Relaxed structures from a DFT study of interstitial W in ZnS (F-43m)

They can include metastable forms and reference structures, such as a clean host or a free molecule. Learned potentials proposed many of the starting structures, and made any amorphous part.

A periodic cell (S27WZn27, charge +4, atomic moments summing to 1.8 μB), relaxed in r2SCAN with forces of up to 0.11 eV/Å left:
55
Lattice="-8.0852 0 8.0852 0 8.0852 8.0852 -8.0852 8.0852 0" pbc="T T T"
Zn -2.633 2.641 0.043
Zn -5.439 5.428 0.057
Zn -2.585 0.084 2.611
Zn -0.026 2.632 2.657
Zn -5.362 2.713 2.723
Zn -8.021 5.429 2.655
Zn -2.707 5.364 2.726
Zn -5.429 8.034 2.658
S -4.026 4.016 4.06
S -6.717 6.712 4.065
S -9.423 9.421 4.072
Zn -8.07 8.066 5.341
Zn -8.04 2.642 5.449
Zn -2.696 2.703 5.391
Zn -5.358 5.364 5.381
Zn -2.643 8.045 5.443
Zn -5.485 0.084 5.495
Zn -0.035 5.429 5.459
Zn -10.527 5.539 5.624
Zn -5.581 10.557 5.58
S -6.713 4.032 6.741
S -4.03 6.706 6.745
S -12.109 9.424 6.745
S -6.809 9.31 6.847
S -9.423 12.099 6.75
S -9.32 6.817 6.862
Zn -5.437 2.633 8.063
Zn -8.078 5.296 8.096
Zn -16.163 8.093 8.094
Zn -10.846 8.07 8.1
Zn -5.298 8.066 8.098
Zn -8.076 10.823 8.1
Zn -10.706 13.515 8.056
S -6.83 6.816 9.335
S -9.337 9.31 9.361
S -14.812 9.411 9.447
S -6.721 12.099 9.447
S -9.411 14.806 9.445
S -9.432 4.03 9.458
S -12.113 6.707 9.45
S -4.041 9.429 9.452
S -12.09 12.087 9.582
Zn -5.635 5.524 10.568
Zn -10.562 10.566 10.624
Zn -8.075 8.064 10.864
S -9.431 6.709 12.137
S -6.722 9.428 12.123
S -12.12 9.546 12.137
S -9.525 12.104 12.122
W -12.12 12.176 12.14
S -12.118 14.61 12.139
S -14.707 12.09 12.166
S -12.143 12.091 14.702
S -9.423 9.417 14.831
S -14.817 14.807 14.842

A periodic cell (S27WZn27, charge +2, atomic moments summing to 1.8 μB), relaxed in r2SCAN with forces of up to 0.12 eV/Å left:
55
Lattice="-8.0852 0 8.0852 0 8.0852 8.0852 -8.0852 8.0852 0" pbc="T T T"
Zn -2.65 0.053 2.661
Zn -5.384 2.714 2.702
Zn -2.704 5.386 2.7
Zn -8.094 10.75 2.678
S -4.042 4.041 4.045
S -6.733 6.723 4.035
S -9.426 9.437 4.061
Zn -8.086 8.071 5.338
Zn -5.429 0.053 5.434
Zn -2.703 2.71 5.383
Zn -5.387 5.386 5.383
Zn -0.014 5.42 5.428
Zn -10.645 5.625 5.525
Zn -5.608 10.604 5.57
S -6.73 4.025 6.728
S -4.034 6.722 6.729
S -12.116 9.44 6.744
S -9.436 12.117 6.74
S -9.34 6.783 6.833
S -6.813 9.309 6.843
Zn -8.087 0.003 8.083
Zn -8.074 5.302 8.098
Zn -2.661 5.42 8.079
Zn -10.839 8.071 8.082
Zn -5.317 8.06 8.106
Zn -13.497 10.752 8.083
Zn -8.083 10.827 8.088
S -9.444 4.025 9.443
S -12.137 6.722 9.438
S -6.789 6.765 9.38
S -9.33 9.306 9.354
S -14.834 9.429 9.426
S -4.044 9.447 9.433
S -6.734 12.129 9.436
S -9.434 14.835 9.431
S -12.079 12.079 9.48
Zn -10.591 10.601 10.571
Zn -5.509 5.584 10.69
Zn -13.503 8.095 10.753
Zn -8.093 13.505 10.752
Zn -8.066 8.06 10.851
S -9.443 6.723 12.136
S -6.741 9.447 12.125
S -12.132 9.525 12.123
W -12.146 12.141 12.111
S -9.53 12.109 12.112
S -14.791 12.081 12.178
S -12.098 14.851 12.159
Zn -10.762 8.097 13.494
Zn -8.097 10.761 13.494
S -12.147 12.106 14.725
S -9.43 9.425 14.826
S -14.827 14.834 14.82
Zn -10.762 10.761 16.16
Zn -13.506 13.505 16.161

A periodic cell (S27WZn27), relaxed in r2SCAN with forces of up to 0.13 eV/Å left:
55
Lattice="-8.0852 0 8.0852 0 8.0852 8.0852 -8.0852 8.0852 0" pbc="T T T"
Zn -5.391 2.698 2.695
Zn -2.696 5.393 2.696
S -4.04 4.034 4.045
S -6.732 6.725 4.033
S -9.433 9.429 4.046
Zn -8.085 8.076 5.345
Zn -5.39 5.392 5.389
Zn -10.779 10.781 5.394
Zn -8.07 13.482 5.413
Zn -10.666 5.509 5.508
Zn -5.519 10.656 5.52
S -6.728 4.025 6.732
S -4.031 6.724 6.733
S -12.128 9.429 6.74
S -9.433 12.122 6.74
S -9.376 6.763 6.794
S -6.783 9.355 6.795
Zn -8.091 0.028 8.081
Zn -8.082 5.325 8.091
Zn -10.828 8.075 8.086
Zn -5.337 8.073 8.092
Zn -13.46 10.783 8.108
Zn -8.083 10.815 8.086
Zn -10.762 13.482 8.103
Zn -5.413 13.485 8.073
S -9.438 4.024 9.446
S -12.14 6.726 9.441
S -6.783 6.762 9.387
S -14.826 9.44 9.433
S -9.374 9.354 9.385
S -4.04 9.431 9.439
S -12.088 12.117 9.431
S -6.738 12.124 9.438
S -9.424 14.844 9.424
Zn -5.501 5.507 10.673
Zn -10.651 10.655 10.651
Zn -13.481 8.109 10.777
Zn -8.081 8.073 10.833
Zn -16.148 10.784 10.801
Zn -8.104 13.485 10.762
Zn -10.778 16.162 10.782
S -9.438 6.724 12.142
S -12.131 9.436 12.124
S -6.735 9.432 12.131
W -12.132 12.147 12.128
S -9.434 12.129 12.094
S -12.125 14.835 12.135
S -14.827 12.125 12.166
Zn -10.782 8.109 13.474
Zn -8.108 10.788 13.459
Zn -13.478 16.163 13.48
S -9.44 9.446 14.82
S -12.165 12.13 14.83
S -14.834 14.844 14.835
Zn -10.799 10.79 16.152

A periodic cell (S27WZn27, charge +6), relaxed in r2SCAN:
55
Lattice="-8.0852 0 8.0852 0 8.0852 8.0852 -8.0852 8.0852 0" pbc="T T T"
Zn -0.235 0.201 0.201
Zn -2.496 2.46 0.209
Zn -5.422 5.419 0.427
Zn -2.501 0.201 2.477
Zn -0.233 2.459 2.476
Zn -5.382 2.736 2.724
Zn -8.059 5.406 2.729
Zn -2.747 5.357 2.72
Zn -5.423 8.044 2.728
S -4.062 4.039 4.047
S -6.741 6.718 4.049
S -9.448 9.413 4.09
Zn -5.403 0.465 5.378
Zn -8.065 2.732 5.403
Zn -2.743 2.734 5.369
Zn -10.355 5.421 5.367
Zn -5.403 5.386 5.385
Zn -0.466 5.407 5.382
Zn -8.057 8.045 5.37
Zn -2.751 8.036 5.39
Zn -5.398 10.329 5.389
S -6.744 4.038 6.724
S -4.065 6.717 6.721
S -9.407 6.786 6.794
S -6.804 9.39 6.789
S -12.082 9.462 6.792
S -9.474 12.069 6.779
Zn -5.425 2.73 8.044
Zn -8.068 5.357 8.041
Zn -2.75 5.396 8.034
Zn -5.392 8.036 8.036
Zn -10.763 8.115 8.111
Zn -8.121 10.763 8.107
S -9.447 4.067 9.427
S -6.823 6.786 9.383
S -14.792 9.411 9.425
S -9.45 9.444 9.425
S -4.11 9.414 9.424
S -12.098 12.072 9.394
S -9.449 14.759 9.427
S -12.083 6.784 9.465
S -6.797 12.075 9.461
Zn -5.408 5.407 10.324
Zn -8.133 8.123 10.737
Zn -10.77 10.768 10.75
S -9.487 6.784 12.049
S -12.088 9.39 12.065
S -6.812 9.468 12.059
S -9.415 12.074 12.076
S -14.765 12.181 12.195
S -12.21 14.747 12.18
W -13.495 13.467 13.464
S -12.219 12.195 14.738
S -14.779 14.75 14.745
S -9.454 9.416 14.761

A periodic cell (S27WZn27, charge +1, atomic moments summing to 0.9 μB), relaxed in r2SCAN with forces of up to 0.14 eV/Å left:
55
Lattice="-8.0852 0 8.0852 0 8.0852 8.0852 -8.0852 8.0852 0" pbc="T T T"
Zn -2.67 0.025 2.681
Zn -5.389 2.706 2.697
Zn -2.703 5.396 2.703
Zn -8.082 10.783 2.702
S -4.042 4.035 4.045
S -6.723 6.729 4.026
S -9.43 9.437 4.053
Zn -8.103 8.051 5.329
Zn -5.411 0.025 5.415
Zn -2.696 2.705 5.39
Zn -5.383 5.396 5.385
Zn -8.088 13.491 5.434
Zn -10.664 5.524 5.503
Zn -5.607 10.653 5.606
S -6.723 4.034 6.726
S -4.024 6.73 6.729
S -12.122 9.438 6.74
S -9.38 6.743 6.794
S -6.817 9.282 6.824
S -9.424 12.107 6.75
Zn -8.088 0.038 8.084
Zn -8.084 5.31 8.087
Zn -10.846 8.053 8.068
Zn -5.322 8.056 8.109
Zn -13.471 10.783 8.093
Zn -8.085 10.784 8.087
Zn -10.737 13.493 8.088
Zn -5.436 13.494 8.085
S -9.446 4.035 9.448
S -12.147 6.729 9.447
S -6.787 6.745 9.384
S -9.351 9.283 9.355
S -4.043 9.437 9.439
S -14.827 9.459 9.432
S -6.746 12.109 9.427
S -9.422 14.85 9.424
S -12.05 12.085 9.453
Zn -10.565 10.655 10.569
Zn -5.505 5.524 10.673
Zn -8.086 13.495 10.739
Zn -13.485 8.136 10.773
Zn -8.064 8.055 10.847
S -9.444 6.73 12.147
S -6.735 9.437 12.127
S -12.129 9.551 12.13
S -9.449 12.091 12.054
W -12.13 12.161 12.128
S -12.125 14.866 12.134
S -14.806 12.086 12.205
Zn -10.772 8.135 13.484
Zn -8.091 10.785 13.47
S -9.431 9.462 14.826
S -12.208 12.089 14.805
S -14.836 14.848 14.834
Zn -10.788 10.786 16.164

A periodic cell (S27WZn27, charge +3, atomic moments summing to 2.6 μB), relaxed in r2SCAN with forces of up to 0.14 eV/Å left:
55
Lattice="-8.0852 0 8.0852 0 8.0852 8.0852 -8.0852 8.0852 0" pbc="T T T"
Zn -2.641 2.638 0.039
Zn -5.431 5.424 0.046
Zn -8.077 8.083 0.012
Zn -5.366 2.701 2.723
Zn -8.04 5.424 2.657
Zn -2.703 5.367 2.72
Zn -5.421 8.046 2.669
Zn -10.72 8.105 2.658
Zn -8.099 10.724 2.67
S -4.028 4.022 4.058
S -6.722 6.712 4.061
S -9.428 9.418 4.064
Zn -8.074 8.074 5.34
Zn -8.051 2.639 5.443
Zn -2.697 2.695 5.389
Zn -5.368 5.365 5.384
Zn -2.643 8.047 5.443
Zn -5.431 0.018 5.451
Zn -8.105 13.509 5.454
Zn -10.583 5.567 5.593
Zn -5.563 10.576 5.595
S -6.718 4.026 6.743
S -4.034 6.707 6.742
S -12.111 9.418 6.743
S -9.429 12.101 6.745
S -9.326 6.805 6.845
S -6.809 9.318 6.842
Zn -8.078 5.3 8.095
Zn -10.834 8.073 8.095
Zn -5.306 8.071 8.098
Zn -13.505 10.724 8.073
Zn -8.075 10.825 8.095
Zn -10.719 13.51 8.068
S -6.824 6.808 9.344
S -9.331 9.317 9.358
S -14.813 9.412 9.446
S -9.413 14.812 9.441
S -9.429 4.026 9.457
S -12.113 6.713 9.451
S -4.037 9.421 9.456
S -12.109 12.108 9.538
S -6.72 12.098 9.452
Zn -5.586 5.563 10.607
Zn -10.58 10.573 10.605
Zn -8.073 8.069 10.86
S -9.428 6.708 12.138
S -6.72 9.42 12.134
S -12.116 9.501 12.14
W -12.117 12.122 12.139
S -9.509 12.109 12.131
S -12.116 14.713 12.138
S -14.722 12.101 12.153
S -9.42 9.412 14.836
S -12.122 12.106 14.753
S -14.819 14.812 14.845

A periodic cell (S27WZn27, charge +5, atomic moments summing to 0.9 μB), relaxed in r2SCAN with forces of up to 0.30 eV/Å left:
55
Lattice="-8.0852 0 8.0852 0 8.0852 8.0852 -8.0852 8.0852 0" pbc="T T T"
Zn -0.204 0.181 0.181
Zn -2.517 2.491 0.184
Zn -5.415 5.408 0.328
Zn -2.524 0.18 2.502
Zn -0.21 2.49 2.5
Zn -5.39 2.735 2.714
Zn -8.06 5.398 2.719
Zn -2.748 5.365 2.717
Zn -5.416 8.042 2.723
S -4.063 4.037 4.044
S -6.744 6.718 4.045
S -9.445 9.415 4.084
Zn -5.41 0.394 5.38
Zn -8.073 2.728 5.395
Zn -2.741 2.731 5.373
Zn -10.42 5.405 5.378
Zn -5.406 5.384 5.385
Zn -0.396 5.412 5.386
Zn -8.059 8.046 5.375
Zn -2.752 8.044 5.386
Zn -5.405 10.407 5.383
S -6.748 4.034 6.724
S -4.063 6.717 6.72
S -9.409 6.773 6.787
S -6.792 9.394 6.779
S -12.094 9.458 6.783
S -9.472 12.081 6.772
Zn -5.418 2.731 8.049
Zn -8.062 5.365 8.047
Zn -2.753 5.389 8.04
Zn -5.395 8.037 8.037
Zn -10.77 8.107 8.108
Zn -8.116 10.765 8.103
S -9.447 4.069 9.425
S -6.799 6.77 9.393
S -14.795 9.418 9.43
S -9.453 9.441 9.425
S -4.103 9.417 9.419
S -12.114 12.086 9.402
S -6.784 12.086 9.449
S -9.45 14.766 9.424
S -12.097 6.768 9.456
Zn -5.404 5.404 10.436
Zn -8.128 8.112 10.734
Zn -10.78 10.771 10.75
S -9.486 6.778 12.057
S -12.102 9.395 12.072
S -6.805 9.463 12.062
S -9.418 12.082 12.078
S -14.791 12.155 12.203
S -12.178 14.777 12.197
W -13.494 13.472 13.465
S -12.197 12.162 14.734
S -14.802 14.779 14.74
S -9.453 9.415 14.77

A periodic cell (S27WZn27, charge -2, atomic moments summing to 1.6 μB), relaxed in r2SCAN with forces of up to 0.17 eV/Å left:
55
Lattice="-8.0852 0 8.0852 0 8.0852 8.0852 -8.0852 8.0852 0" pbc="T T T"
Zn -0.22 0.269 0.205
Zn -2.613 0.155 2.604
S -4.026 4.009 4.024
S -6.705 6.7 4.008
S -9.386 9.478 4.045
Zn -10.398 5.417 5.193
Zn -8.033 8.074 5.306
Zn -5.373 5.356 5.371
Zn -10.828 10.73 5.421
Zn -5.636 10.805 5.768
S -6.712 4.003 6.733
S -4.016 6.708 6.719
S -9.283 6.787 6.701
S -12.149 9.276 6.683
S -9.406 12.062 6.714
S -6.838 9.269 6.851
S -11.634 4.635 7.015
Zn -5.986 13.028 7.504
Zn -10.799 2.835 8.046
Zn -13.448 10.673 8.011
Zn -10.714 13.45 8.027
Zn -8.049 5.395 8.096
Zn -10.846 7.939 8.091
Zn -5.331 8.049 8.089
Zn -8.204 10.667 8.154
S -12.031 12.008 9.297
S -12.243 6.707 9.435
S -6.654 6.734 9.412
S -4.027 9.498 9.367
S -6.768 12 9.418
S -9.405 4.082 9.47
S -9.497 9.3 9.482
S -14.813 9.515 9.517
S -9.469 14.806 9.462
Zn -13.25 13.463 10.577
Zn -10.819 5.485 10.733
Zn -8.022 13.469 10.698
Zn -8.055 2.771 10.824
Zn -8.057 8.026 10.825
Zn -13.392 8.104 10.79
Zn -10.828 10.727 10.845
Zn -5.407 10.712 10.83
S -15.022 12.505 11.872
S -11.841 14.823 11.936
S -9.245 11.993 12.029
S -9.492 6.765 12.173
S -6.63 9.255 12.184
S -12.227 9.496 12.212
W -13.102 13.071 13.233
Zn -10.83 8.15 13.437
Zn -7.972 10.662 13.458
Zn -16.111 13.627 13.594
Zn -13.517 15.679 13.634
S -9.52 9.535 14.812
S -15.185 15.069 15.135

A periodic cell (S27WZn27, charge -1, atomic moments summing to 2.4 μB), relaxed in r2SCAN with forces of up to 0.17 eV/Å left:
55
Lattice="-8.0852 0 8.0852 0 8.0852 8.0852 -8.0852 8.0852 0" pbc="T T T"
Zn -2.597 0.11 2.604
Zn -5.358 2.642 2.716
Zn -8.06 5.397 2.671
S -4.027 4.021 4.027
S -6.718 6.704 4.027
S -9.383 9.456 4.044
Zn -10.523 5.468 5.256
Zn -8.036 8.079 5.344
Zn -8.041 2.661 5.379
Zn -5.375 5.366 5.377
Zn -10.777 10.778 5.389
Zn -5.436 10.62 5.594
S -6.726 4.024 6.736
S -4.011 6.7 6.73
S -9.333 6.813 6.719
S -12.098 9.394 6.732
S -9.408 12.093 6.744
S -6.796 9.302 6.825
S -11.628 4.547 7.088
Zn -5.907 12.947 7.709
Zn -8.119 0.142 8.145
Zn -10.73 2.739 8.067
Zn -8.082 5.402 8.082
Zn -10.867 7.95 8.121
Zn -5.347 8.04 8.084
Zn -8.183 10.66 8.126
Zn -13.45 10.758 8.059
Zn -10.742 13.454 8.068
S -12.263 6.66 9.403
S -6.716 6.764 9.41
S -4.017 9.458 9.369
S -12.081 12.096 9.401
S -9.405 14.826 9.415
S -9.381 4.05 9.462
S -9.522 9.337 9.465
S -14.783 9.467 9.474
S -6.832 11.977 9.501
Zn -10.825 5.441 10.7
Zn -5.284 5.45 10.664
Zn -13.414 8.04 10.761
Zn -8.106 8.053 10.797
Zn -10.832 10.741 10.836
Zn -16.141 10.79 10.779
S -15.018 12.418 11.91
S -12.014 14.943 12.031
S -9.497 6.741 12.126
S -6.711 9.368 12.128
S -9.353 12.071 12.066
S -12.17 9.385 12.155
W -13.193 12.996 13.413
Zn -8.113 5.485 13.537
Zn -10.79 8.094 13.454
Zn -13.449 16.1 13.5
S -9.456 9.46 14.803
S -14.938 14.989 14.875

A periodic cell (S27WZn27, charge -1, atomic moments summing to 2.4 μB), relaxed in r2SCAN with forces of up to 0.22 eV/Å left:
55
Lattice="-8.0852 0 8.0852 0 8.0852 8.0852 -8.0852 8.0852 0" pbc="T T T"
Zn -5.427 8.143 2.741
Zn -8.133 10.754 2.727
W -5.977 5.254 2.972
S -3.929 4.006 4.011
S -9.533 9.417 4.061
S -6.564 7.083 4.434
Zn -7.337 3.647 4.527
Zn -5.452 10.731 5.437
Zn -8.126 13.466 5.438
Zn -8.285 8.125 5.489
Zn -2.689 8.127 5.484
Zn -10.827 10.743 5.471
Zn -5.403 5.322 5.591
S -9.545 6.703 6.805
S -4.028 6.708 6.793
S -12.207 9.414 6.792
S -6.832 9.407 6.795
S -9.501 12.121 6.79
S -6.81 4.003 6.851
Zn -5.491 2.662 8.148
Zn -8.132 5.379 8.119
Zn -5.442 8.049 8.082
Zn -10.847 8.099 8.128
Zn -0.141 8.12 8.079
Zn -8.205 10.735 8.103
Zn -10.863 13.449 8.161
S -6.559 11.885 9.202
S -9.453 3.998 9.437
S -4.038 9.366 9.392
S -9.568 14.852 9.441
S -12.168 6.693 9.488
S -6.804 6.733 9.465
S -14.897 9.377 9.478
S -9.505 9.415 9.489
S -12.219 12.092 9.478
Zn -10.692 5.38 10.802
Zn -5.467 5.386 10.818
Zn -8.12 8.096 10.835
Zn -2.806 8.06 10.815
Zn -5.346 10.609 10.797
Zn -10.87 10.769 10.833
Zn -8.409 13.514 10.852
S -6.776 9.416 12.147
S -9.449 6.736 12.182
S -12.147 9.424 12.181
S -14.88 12.094 12.172
S -9.656 12.099 12.208
S -12.232 14.822 12.183
Zn -5.5 8.097 13.521
Zn -10.902 13.47 13.52
S -9.408 9.464 14.782
S -12.161 12.074 14.83
S -14.889 14.813 14.88
Zn -10.754 10.707 16.115
Zn -13.48 13.47 16.102

A periodic cell (S27WZn27, charge -2, atomic moments summing to 1.5 μB), relaxed in r2SCAN with forces of up to 0.20 eV/Å left:
55
Lattice="-8.0852 0 8.0852 0 8.0852 8.0852 -8.0852 8.0852 0" pbc="T T T"
Zn -5.447 8.046 2.717
Zn -8.147 10.714 2.726
Zn -8.262 5.465 2.848
W -5.799 5.251 3.103
S -3.812 3.932 3.902
S -9.539 9.407 4.086
S -6.647 7.171 4.421
Zn -7.246 3.659 4.53
Zn -0.053 5.381 5.427
Zn -5.459 10.677 5.395
Zn -8.317 8.12 5.54
Zn -2.732 8.09 5.483
Zn -10.823 10.777 5.465
Zn -5.532 5.365 5.615
S -9.579 6.694 6.833
S -4.059 6.678 6.813
S -12.208 9.44 6.779
S -6.836 9.424 6.812
S -9.486 12.125 6.801
S -6.857 3.979 6.916
Zn -2.708 10.685 8.047
Zn -8.157 5.371 8.142
Zn -5.449 8.047 8.083
Zn -10.861 8.131 8.135
Zn -0.142 8.109 8.08
Zn -8.149 10.774 8.143
Zn -13.573 10.758 8.168
Zn -10.835 13.462 8.178
S -6.621 12.081 9.183
S -9.45 3.959 9.421
S -12.147 6.667 9.415
S -4.109 9.389 9.419
S -6.807 6.721 9.471
S -14.89 9.36 9.468
S -9.494 9.428 9.484
S -12.198 12.094 9.495
S -9.517 14.83 9.492
Zn -10.683 5.382 10.755
Zn -5.465 5.377 10.827
Zn -8.135 8.085 10.832
Zn -2.803 8.086 10.798
Zn -5.46 10.705 10.796
Zn -10.842 10.771 10.859
S -12.147 9.38 12.138
S -6.802 9.384 12.141
S -9.468 6.731 12.165
S -14.892 12.076 12.164
S -9.602 12.098 12.208
S -12.212 14.816 12.177
Zn -5.481 8.114 13.489
Zn -10.878 13.442 13.506
S -9.455 9.428 14.798
S -12.164 12.033 14.781
S -14.892 14.845 14.827
Zn -13.467 13.479 16.005

A periodic cell (S27WZn27, charge -2, atomic moments summing to 1.5 μB), relaxed in r2SCAN with forces of up to 0.30 eV/Å left:
55
Lattice="-8.0852 0 8.0852 0 8.0852 8.0852 -8.0852 8.0852 0" pbc="T T T"
Zn -2.736 5.332 2.741
Zn -5.415 8.131 2.715
Zn -8.145 10.74 2.752
S -4.042 3.929 4.038
S -6.718 6.691 4.023
S -9.451 9.33 4.064
Zn -5.222 5.397 5.333
Zn -8.123 7.996 5.426
Zn -2.685 8.084 5.407
Zn -10.78 10.697 5.408
Zn -8.107 13.442 5.414
Zn -5.443 10.737 5.456
W -8.382 4.947 5.678
S -3.99 6.767 6.744
S -6.76 9.33 6.758
S -12.203 9.425 6.773
S -9.452 12.067 6.763
S -6.386 4.361 6.938
S -9.554 6.975 6.873
Zn -9.875 3.504 7.184
Zn -5.436 2.701 8.112
Zn -8.104 10.694 8.089
Zn -5.432 13.418 8.129
Zn -10.801 13.467 8.108
Zn -8.268 5.349 8.245
Zn -5.382 8.041 8.166
Zn -10.927 8.154 8.231
S -14.859 9.43 9.449
S -4.01 9.363 9.402
S -6.737 12.019 9.433
S -9.434 14.859 9.376
S -12.199 6.696 9.508
S -6.79 6.679 9.473
S -9.463 9.416 9.512
S -12.15 12.104 9.455
S -9.536 3.941 9.578
Zn -8.032 13.484 10.611
Zn -5.338 10.636 10.721
Zn -8.104 8.018 10.792
Zn -2.778 8.038 10.773
Zn -10.809 10.777 10.821
Zn -13.496 13.456 10.811
S -9.646 12.45 11.764
S -9.464 6.685 12.144
S -6.704 9.315 12.091
S -12.144 9.424 12.165
S -14.849 12.074 12.162
S -12.167 14.772 12.198
Zn -8.012 10.648 13.383
Zn -13.495 16.116 13.503
Zn -10.943 13.425 13.664
S -9.388 9.326 14.77
S -12.269 12.014 14.941
S -14.838 14.769 14.861
Zn -8.101 8.093 16.153

A periodic cell (S64WZn64, charge -2, atomic moments summing to 1.5 μB), relaxed in r2SCAN:
129
Lattice="-10.7802 0 10.7802 0 10.7802 10.7802 -10.7802 10.7802 0" pbc="T T T"
Zn -2.695 0.006 2.69
Zn -8.091 10.749 2.696
Zn -10.785 13.457 2.685
W -5.78 5.233 3.096
S -3.76 3.872 3.808
S -9.484 9.444 4.039
S -12.111 12.106 4.049
S -6.527 7.203 4.28
Zn -7.22 3.64 4.519
Zn -0.008 5.382 5.392
Zn -2.722 8.06 5.395
Zn -5.395 10.729 5.384
Zn -10.79 10.785 5.389
Zn -13.472 13.456 5.414
Zn -8.087 13.465 5.39
Zn -8.204 8.124 5.458
Zn -5.449 5.35 5.591
S -12.139 9.436 6.742
S -14.845 12.123 6.746
S -9.442 12.126 6.744
S -9.483 6.716 6.774
S -4.01 6.727 6.798
S -6.765 9.454 6.776
S -12.128 14.817 6.754
S -6.811 3.993 6.908
Zn -13.433 5.387 8.046
Zn -8.12 5.376 8.13
Zn -10.801 8.089 8.096
Zn -5.4 8.08 8.081
Zn -0.007 8.085 8.089
Zn -13.487 10.792 8.075
Zn -8.08 10.793 8.096
Zn -2.681 10.756 8.078
Zn -16.205 13.455 8.117
Zn -10.784 13.477 8.088
Zn -5.372 13.454 8.081
Zn -13.475 16.161 8.12
Zn -8.093 16.162 8.09
S -9.459 4.008 9.436
S -12.133 6.741 9.437
S -6.753 6.743 9.446
S -14.825 9.435 9.425
S -9.442 9.436 9.433
S -4.048 9.42 9.425
S -17.539 12.09 9.441
S -12.134 12.122 9.434
S -6.741 12.114 9.418
S -9.446 14.814 9.44
S -12.127 17.508 9.444
S -14.826 14.804 9.452
Zn -10.754 5.378 10.745
Zn -8.09 2.683 10.77
Zn -5.398 5.39 10.774
Zn -13.472 8.106 10.773
Zn -8.086 8.092 10.781
Zn -2.7 8.087 10.775
Zn -16.18 10.788 10.765
Zn -10.777 10.786 10.78
Zn -5.385 10.78 10.773
Zn -2.688 13.446 10.771
Zn -13.485 13.47 10.785
Zn -8.102 13.451 10.787
Zn -10.806 16.155 10.792
Zn -8.104 18.839 10.798
Zn -10.777 21.541 10.763
S -6.508 14.682 11.85
S -12.063 4.018 12.055
S -14.811 6.714 12.105
S -9.439 6.737 12.119
S -17.526 9.447 12.086
S -12.122 9.434 12.12
S -6.748 9.43 12.12
S -20.211 12.105 12.127
S -14.822 12.112 12.126
S -9.447 12.116 12.141
S -4.017 12.076 12.097
S -17.523 14.811 12.13
S -12.149 14.802 12.131
S -14.829 17.512 12.129
S -9.502 17.534 12.111
S -12.138 20.21 12.122
Zn -13.347 5.393 13.421
Zn -16.127 8.19 13.427
Zn -8.092 5.391 13.47
Zn -10.777 8.092 13.481
Zn -5.393 8.099 13.471
Zn -13.435 10.808 13.484
Zn -8.101 10.76 13.501
Zn -5.44 13.346 13.514
Zn -16.174 13.46 13.476
Zn -10.806 13.456 13.503
Zn -13.477 16.166 13.479
Zn -8.236 16.199 13.528
Zn -10.824 18.862 13.476
S -12.107 6.749 14.824
S -9.457 9.417 14.834
S -14.747 9.479 14.81
S -6.779 12.027 14.85
S -17.522 12.103 14.824
S -12.12 12.103 14.847
S -20.217 14.812 14.82
S -14.828 14.809 14.828
S -17.518 17.513 14.82
S -12.153 17.517 14.839
S -14.823 20.214 14.826
S -9.584 14.791 14.857
Zn -8.09 8.091 16.171
Zn -5.421 10.772 16.172
Zn -13.468 13.456 16.176
Zn -10.817 16.139 16.188
Zn -16.169 16.17 16.175
Zn -13.489 18.875 16.164
Zn -10.729 10.816 16.251
S -12.131 9.403 17.509
S -14.825 12.097 17.508
S -9.385 12.161 17.467
S -17.517 14.811 17.521
S -12.129 14.786 17.535
S -20.216 17.505 17.517
S -14.822 17.522 17.522
S -17.538 20.21 17.531
Zn -8.17 10.824 18.815
Zn -10.729 13.378 18.811
Zn -16.189 18.885 18.848
S -14.743 14.8 20.136
S -12.122 12.1 20.203
S -17.528 17.539 20.183
S -20.209 20.19 20.213
Zn -16.121 16.172 21.407
